DFT (r2SCAN) gives Pd (space group Fm-3m) a highest zone-center phonon frequency of the computed cell of 215.8 cm-1. DFT-LDA gives elemental rhodium (Rh) a c44 of 227.7 GPa, a ν_H of 0.259, a polycrystalline P-wave velocity of 6.652 km s⁻¹, a polycrystalline shear wave velocity of 3.792 km s⁻¹ and a Debye temperature (elastic) of 529.9 K. In the lab, Rh (Fm-3m) shows a C44 of 184.1 GPa (single crystal, 300 K), a Poisson's ratio of 0.27, a longitudinal speed of sound of 6190 m/s, a transverse speed of sound of 3465 m/s (polycrystal, 293 K) and a Debye temperature of 480 K (0 K). DFT (PBEsol) gives cubic potassium zinc trifluoride (uniaxially strained by +2% along [001]) a softest optical mode frequency at q = 0 (negative if unstable) of 114.7 cm-1, an average high-frequency dielectric constant of 2.401, a polarization-averaged long-wavelength refractive index of 1.550 and a Δn (n_e − n_o) of 0.002. Measurements on unstrained KZnF3 (Pm-3m) find an electronic permittivity of 2.17 (single crystal, infrared reflectivity at room temperature) and a refractive index of 1.53 (at 589 nm). DFT (PBEsol) gives orthorhombic titanium monosilicide (TiSi) (space group #65) (uniaxially strained by -0.8% along [001]) an a-axis lattice constant of 3.625 Å, a b-axis lattice constant of 4.141 Å, a c lattice constant of 3.755 Å, a calculated density of 4.476 g/cm³, a ⟨d_NN⟩ of 2.609 Å and a shortest Si–neighbor distance in the first coordination shell of 2.609 Å. Measurements on unstrained TiSi (orthorhombic, Pnma) find a density of 4.32 g/cm³ (theoretical density).